DFT results

r2SCAN predicts that Mn4SrO8 (C2/m) has a calculated bandgap of 0.95 eV.

Measurements on Lu4Ba3O9 (R3) find a band gap of 5.64 eV (powder, diffuse reflectance). HSE06 gives Lu4Ba3O9 (R3) a calculated bandgap of 5.00 eV.

r2SCAN predicts that Th2Rh2Pb (P4/mbm) has a calculated bandgap of 0.00 eV.

As measured, BaSF (C2/m) has a band gap of 2.7 eV (optical reflectance). an optimally tuned hybrid with spin-orbit coupling gives BaSF (C2/m) a calculated bandgap of 4.90 eV.

HSE06 gives Bi2OSe2 (P4/nmm) a calculated bandgap of 1.10 eV.

an optimally tuned hybrid with spin-orbit coupling gives CdMg2S3 (Fdd2) a calculated bandgap of 4.50 eV.

r2SCAN predicts that Sn4La10O3 (I4/mmm) has a calculated bandgap of 0.00 eV.

HSE06 gives ZnInAsTe (R3m) a calculated bandgap of 0.94 eV.

HSE06 predicts that TiKCsO3 (C2/c) has a calculated bandgap of 5.47 eV.

DD-r²SCANH with spin-orbit coupling gives ScBiO4 (P2/c) a calculated bandgap of 3.14 eV.

HSE06 gives Ga4SrO7 (C2/c) a calculated bandgap of 4.41 eV.

r²SCAN+U predicts that MnSeO3 (manganese(II) selenite) (Pnma) has a calculated bandgap of 3.73 eV.